At the GGA-PBEsol level, monoclinic Ga3AlN4 in Pm ([010]–[001] shear strain: +1.5%) shows a mean electron effective mass of 0.21 m_e.
According to GGA-PBEsol, Cs2LiInCl6 in P4/mmm (+0.8% biaxial strain in the (001) plane) has a hole mass (harmonic mean over directions) of 1.800 m_e, an energy relative to the unstrained cell of 0.454 meV/atom and a mean in-plane stress, positive in tension of 0.472 GPa.
At the GGA-PBE level, orthorhombic MgSiSb2 in Pna21 shows a volume of 31.0 Å³/atom.
According to r²SCAN, Ga2Al2PSb3 in Pm (remark: doubtful: it includes the strain energy of another functional's geometry) has a formation energy of -0.26 eV/atom.
According to MACE-MPA-0 (machine-learned potential), Pb2HfRuO6 in P4/mmm (at 3 GPa) has a volume of 13.4 Å³/atom.
At the LDA level, Y2ScInN4 in P2/m (-0.8% biaxial strain in the (001) plane) shows a mean electron effective mass of 0.24 m_e.
According to GGA-PBEsol, MgPbO2 in Amm2 (-0.5% biaxial strain in the (010) plane) has a hole mass (harmonic mean over directions) of 0.700 m_e, an energy relative to the unstrained cell of 0.632 meV/atom and a mean in-plane stress, positive in tension of -1.096 GPa.
According to GGA-PBEsol, rhombohedral MgLa2BiO6 in R-3 (at a pressure of 8 GPa) has a change in volume of -6.242 %.
At the LDA level, orthorhombic TiNiIn in Amm2 shows a density of 7.837 g/cm³, a mean distance to the nearest neighbour of 2.466 Å, a lattice constant a of 8.294 Å, a lattice constant b of 5.304 Å, a lattice constant c of 8.530 Å and a mean distance from the In site to its 12 nearest neighbours of 2.865 Å.
According to GGA-PBEsol, tetragonal Mg2Cu3O5 in I-4m2 has a density of states within about 0.2 eV of the Fermi level of 0.751 states/eV per atom, a spin polarisation near the Fermi level of -24.76 % and a largest spin moment on one atom of 0.286 μB.
At the vdW-DF2 level, CaCu5-type LaCo5 shows a density of states within about 0.2 eV of the Fermi level of 1.781 states/eV per atom, a spin polarisation near the Fermi level of -81.87 % and a largest spin moment on one atom of 1.524 μB. In the lab, it shows an ordered moment of 1.76 μB (for Co, 293 K, time-of-flight neutron powder diffraction).
At the GGA-PBE level, Ca5Ge3H in I4/mcm (+2.25% shear strain between [100] and [001]) shows a calculated band gap of 0.00 eV.
According to r²SCAN, monoclinic Sn3Si4C5Ge2 in Cm (at a pressure of 4.5 GPa) has a volume of 14.6 Å³/atom.
At the GGA-PBE level, a sheet of Hf4S3Te3Se2 (+2% biaxial strain in its plane) shows a mean distance to the nearest neighbour of 2.665 Å, a height between the outermost atoms of 3.843 Å, a shortest distance from Te to its first shell of neighbours of 2.891 Å and a longest distance from Te to its first shell of neighbours of 2.937 Å.
According to GGA-PBEsol, hexagonal Mg2Pd3O8 in P63mc has a lattice constant a of 6.054 Å, a lattice constant c of 9.043 Å, a density of 5.738 g/cm³, a mean distance to the nearest neighbour of 1.981 Å, a shortest distance from Pd to its first shell of neighbours of 1.977 Å and a longest distance from Pd to its first shell of neighbours of 2.028 Å.
According to SevenNet-0 (machine-learned potential), orthorhombic SbNbO4 in Pnna has an energy relative to the Cmmm structure of -175.6 meV/atom.
At the rVV10 level, trigonal Mo3CrS4Se4 in P3m1 (+1.6% uniaxial deformation along [11-20]) shows an energy relative to the unstrained cell of 2.381 meV/atom and a uniaxial stress, positive in tension of 2.445 GPa.
According to PET-OMAD-S (machine-learned potential), brookite TiO2 in Pbca (-1% uniaxial deformation along [001]) has a volume of 10.6 Å³/atom. When unstrained TiO2 (Pbca) is measured, the volume is 10.72 Å³/atom (diffraction).
At the r²SCAN level, tetragonal Sr2HfTiO6 in P4/mmm (remark: doubtful) shows a mean electron effective mass of 0.71 m_e.
At the PET-OMAD-S (machine-learned potential) level, rhombohedral Pb6PAs3 in R-3m (+1% (0001) biaxial strain) shows a volume of 32.6 Å³/atom.
According to rVV10, WHf3Se5Te3 in P3m1 has a calculated band gap of 0.00 eV.
According to GGA-PBEsol, monoclinic La3Al3N2O6 in Cm (+3% uniaxial deformation along [010]) has a volume of 15.1 Å³/atom.
At the GGA-PBE level, tetragonal LuBiAl2O6 in P4/mmm (at a pressure of 10 GPa) (remark: without LO-TO splitting) shows a highest zone-center phonon frequency of 829 cm-1.
According to MACE-MPA-0 (machine-learned potential), orthorhombic LiNiSi2 in Cmcm (remark: doubtful: it relaxed to a cell whose proportions differ from the given one's by over 8%) has a formation energy of -0.28 eV/atom.